First-principles data

α-lithium aluminate, (0001) in-plane biaxial strain of +2% | PBE | volume 8.6 Å³ per atom [measured: unstrained LiAlO2 (P41212): volume 10.43 Å³/atom (345 K, diffraction)]
cubic gallium antimonide | LDA (remark: without LO-TO splitting) | highest zone-center phonon frequency 230 cm⁻¹ [measured: highest zone-centre phonon 225.6 cm⁻¹ (zinc blende, Raman scattering)]
RhCoPtAl3 (#99) | PBE | lattice constant a 2.999 Å | lattice constant c 8.901 Å | density 9.081 g/cm³ | mean distance to the nearest neighbour 2.555 Å
NbIrGe (#62), (001) in-plane biaxial strain of +0.75% | PBE | density of states within about 0.4 eV of the Fermi level 0.495 states/eV per atom | energy relative to the unstrained cell 1.821 meV/atom | mean in-plane stress, positive in tension 2.604 GPa
sodium metasilicate (Na2SiO3) (#36), (010) in-plane biaxial strain of +1% | PBEsol (remark: doubtful) | hole mass (harmonic mean over directions) 3.212 m_e
cubic barium titanate | PBEsol | formation energy -3.18 eV per atom [measured: BaTiO3 (P4mm): formation enthalpy -394.8 kcal/mol]
aluminum niobate (AlNbO4) (#115), P = 4 GPa | mBJ (remark: doubtful) | hole mass (harmonic mean over directions) 1.198 m_e
Nb6As5P (#5) | PET-OMAD-S (machine-learned potential) | bulk modulus 160 GPa
Ni2NF (R3m) | r²SCAN | net magnetic moment 0.22 μB per atom
LaLuAl2O6 (#164) | SevenNet-0 (machine-learned potential) | shear modulus (Hill average) 61.39 GPa | Young's modulus (Hill average) 163.4 GPa | elastic constant C11 196.0 GPa | elastic constant C12 118.5 GPa | elastic constant C13 146.3 GPa | elastic constant C33 269.4 GPa
LiInTe2 (R3m) | PBE (remark: doubtful: it includes the strain energy of another functional's geometry) | formation energy -0.57 eV per atom
Y2AlGaN4 (Pm) | PBE | volume 14.8 Å³ per atom
ordered NbS1.5Se0.5, 2D form | PBEsol | lattice constant a 3.327 Å | lattice constant b 5.770 Å | mean distance to the nearest neighbour 2.476 Å | height between the outermost atoms 3.279 Å | shortest distance from Se to its first shell of neighbours 2.596 Å | longest distance from Se to its first shell of neighbours 2.605 Å
cubic strontium magnesium molybdate, P = 7.5 GPa | PBE0@PBE | calculated smallest direct gap 4.672 eV [measured: Sr2MgMoO6 (I4/m) at ambient pressure: band gap 2.7 eV (powder, diffuse reflectance)]
Ti2PtPdSi4 (#6), P = 5 GPa | r²SCAN | lattice constant a 4.693 Å | lattice constant b 3.737 Å | lattice constant c 6.511 Å | density 7.410 g/cm³ | mean distance to the nearest neighbour 2.414 Å | shortest distance from Pd to its first shell of neighbours 2.406 Å
InGa4AlP6 (R3), +1% biaxial strain in the (0001) plane | r²SCAN+D3(BJ) | volume 21.2 Å³ per atom
Ga2GeSiO7 (#8) | r²SCAN | mean electronic relative permittivity 3.321 | long-wavelength refractive index (mean over directions) 1.822
NaLiMn2O4 (P2/m) | PBE | density 4.022 g/cm³ | mean distance to the nearest neighbour 2.020 Å | lattice constant a 5.673 Å | lattice constant b 2.860 Å | lattice constant c 5.708 Å | β of the conventional cell 114.7 °
SnGeO4 (Pnc2) | r²SCAN | lattice constant a 5.007 Å | lattice constant b 4.558 Å | lattice constant c 5.541 Å | density 6.705 g/cm³ | mean distance to the nearest neighbour 1.894 Å
La2ReO5 (I4/m), -1% uniaxial strain along [110] | PET-OMAD-S (machine-learned potential) | energy relative to the unstrained cell 0.633 meV/atom | uniaxial stress, positive in tension -0.780 GPa
ordered Ge0.5Si2.5N4 (#6) | PBEsol | formation energy -0.99 eV per atom
ordered AlP0.75As0.25 (#160) | PBEsol | density 2.718 g/cm³ | mean distance to the nearest neighbour 2.378 Å | lattice constant a 3.905 Å | lattice constant c 38.27 Å | mean distance from the Al site to its 4 nearest neighbours 2.392 Å
TiGeSi (#15) | PBEsol | density of states within about 0.2 eV of the Fermi level 0.370 states/eV per atom
TiSi2C3 (P3m1), -4.5% biaxial strain in the (0001) plane | PBEsol | hole mass (harmonic mean over directions) 0.826 m_e | energy relative to the unstrained cell 70.33 meV/atom | mean in-plane stress, positive in tension -24.22 GPa